With LDA, we obtain for B_Si in ZnCu2SiS2Se2 (No. 42) (1 in 4) a calculated max. energy gap near EF of 0.822 eV and a calculated highest occupied to lowest unoccupied eigenvalue gap of 0.000 eV.

With HSE06, we obtain for Ga2BP3 (11-20) (No. 156) (7.3 Å film) a mean nearest-neighbour (NN) spacing of 2.132 Å, a film thickness t from the outermost nuclear positions of 6.313 Å and a min. internuclear distance of 1.921 Å.

With mBJ, we obtain for Cl_S in sphalerite (ZnS) (1 in 16) a calculated max. energy gap near EF of 3.502 eV and a calculated highest occupied to lowest unoccupied eigenvalue gap of 0.000 eV. Experiment gives ZnS (sphalerite, F-43m) a band gap of 3.8 eV (p-type).

Calculations on HgMnC4N4Se4 (No. 82) with PBEsol yield an a of 11.33 Å and a c-axis length of 4.860 Å. When it is measured, a = 11.454, c = 4.58 Å (295 K, diffraction).

Calculations on pavonite (Bi3AgS5) with r2SCAN yield an a of 13.58 Å, a lattice parameter b of 4.036 Å and a c-axis length of 16.56 Å. In the lab, it shows a = 13.305, b = 4.042, c = 16.417 Å (X-ray diffraction, on the paper's own axes).

With r2SCAN, we obtain for Al4Ag2Ni (No. 107) a near-Fermi-level density of states (DOS, window half-width ≈ 0.2 eV) of 0.380 states/eV per atom.

With HISS, we obtain for AuCsS (100) (No. 63) (10.4 Å film) (remark: doubtful: the k-mesh, or the interpolation on it, may be too coarse) a calculated direct gap Eg,dir of 3.056 eV.

Calculations on a two-dimensional crystal of Sn2NbS6 (No. 12) (1 layer) with r2SCAN+D3(BJ) yield a mean nearest-neighbour (NN) spacing of 2.509 Å, a thickness t measured between outermost atomic centres of 2.992 Å, an a of 3.555 Å and a lattice parameter b of 19.30 Å.

Calculations on Sn_Bi in anti-ThCr2Si2-type BiLa2O2 (1 in 5) with r2SCAN yield an a of 4.063 Å, a c-axis length of 14.38 Å, an average nearest-neighbor distance at the 20-coordinate dopant site of 3.939 Å and a relative change in volume per atom of 0.322 %.

Calculations on Sn substituting for Ga in Ga6Ge5 (R-3c) (1 in 36) with LDA (remark: doubtful: it includes the strain energy of another functional's geometry) yield a substitutional energy of 0.66 eV.

Calculations on Se_Ni in NiBaO3 (No. 186) (1 in 6) with PBEsol yield a net magnetic moment of the simulation cell (spin only) of 2 μ_B and a maximum spin magnetic moment on a single atom of 1.421 μ_B.

With r2SCAN, we obtain for Zn_Nb in bcc Nb (1 in 32) a substitutional energy of 0.03 eV.

Calculations on Br_Se (site 3 of 3) in Cd3MgSe3Te (No. 156) (1 in 12) with r2SCAN yield an a of 4.423 Å, a c-axis length of 14.37 Å, an average nearest-neighbor distance at the 4-coordinate dopant site of 2.909 Å and a relative change in volume per atom of 1.988 %.

With AM05, we obtain for Ni4Ti3 (No. 148) a near-Fermi-level density of states (DOS, window half-width ≈ 0.4 eV) of 0.881 states/eV per atom.

Calculations on the (110) surface of La2YNi (P4mm) (4.9 Å film) with r2SCAN+rVV10 yield a WF of 2.74 eV.

With r2SCAN, we obtain for TeO2 (010) (No. 43) (7.9 Å film) an electron affinity (EA) of 2.69 eV.

With HSE06, we obtain for Sn2CuPd (11-20) (No. 164) (4.1 Å film) a calculated bandgap of 0.00 eV.

With OFR2, we obtain for InRh4Sr2As3 (No. 115) a near-Fermi-level density of states (DOS, window half-width ≈ 0.4 eV) of 0.604 states/eV per atom.

With TASK, we obtain for SnIn2Se (110) (No. 122) (6.7 Å film) a calculated bandgap of 0.85 eV.

With r2SCAN, we obtain for Co2MnGe (No. 139) a total magnetic moment per atom of 1.26 μB per atom. In experiments on Co2MnGe (Fm-3m), the saturation moment per atom is 1.27 μB (magnetisation measurement).

Calculations on V_Zr^{0} (site 3 of 3) in Zr5C3Sn2 (No. 2) (30-atom cell, from the pure elements) with r2SCAN yield a defect formation enthalpy ΔHf of 4.97 eV.

With HSE06, we obtain for PbCs2BrI3 (100) (No. 71) (8.8 Å film) a calculated bandgap of 2.60 eV.

Calculations on Zr_Nb in VNbGe2Sb2 (No. 99) (1 in 4) with MS-PBEl (remark: doubtful: it includes the strain energy of another functional's geometry) yield a substitutional energy of -0.61 eV.

With SOGGA, we obtain for a neutral Ti vacancy in Ti2MnIr2CoAl2 (P-4m2) (32-atom cell) (remark: doubtful) a near-Fermi-level density of states (DOS, window half-width ≈ 0.4 eV) of 0.535 states/eV per atom, a spin polarization near EF of 46.95 %, a net magnetic moment of the simulation cell (spin only) of 8.001 μ_B and a maximum spin magnetic moment on a single atom of 3.308 μ_B.

Calculations on Sn6Si3Ge (No. 160) with PET-OMAD-S (machine-learned potential) yield a GH of 23.14 GPa, an E_Hill of 60.35 GPa, an elastic stiffness coefficient c11 of 86.41 GPa, an elastic stiffness coefficient c12 of 35.00 GPa, an elastic stiffness coefficient c13 of 31.02 GPa and an elastic stiffness coefficient c33 of 95.75 GPa.

Calculations on Ni3RuY4 (No. 123) with PBEsol yield a lowest optical phonon frequency at Γ (imaginary shown as negative) of 52.74 1/cm.

With LDA, we obtain for Sc2SbTe (11-20) (No. 166) (4.1 Å film) a calculated bandgap of 0.00 eV.

Calculations on ZnMg5Ca8 (No. 65) with GAM (remark: doubtful: it includes the strain energy of another functional's geometry) yield a formation energy of -0.01 eV per atom.

With PBEsol, we obtain for V_Pt^{0} (next to 10 Cu and 2 Pt) in Cu5Pt3 (No. 65) (32-atom cell, Pt-rich) a defect formation enthalpy ΔHf of 1.72 eV.

With PET-OMat-S (machine-learned potential), we obtain for MnTaTi4 (010) (No. 12) (8.9 Å film) a surface formation energy of 1.82 J m⁻².

With r2SCAN+SOC, we obtain for W_Ru^{0} (site 2 of 8) in Ru12MoW3 (No. 25) (32-atom cell, from the pure elements) (remark: doubtful: it includes the strain energy of another functional's geometry) a defect formation enthalpy ΔHf of 0.56 eV.

With RS-DDH, we obtain for As_N (5-fold site) in ZnMg2BN3 (No. 194) (4.17% As) a calculated max. energy gap near EF of 1.709 eV and a calculated highest occupied to lowest unoccupied eigenvalue gap of 1.709 eV.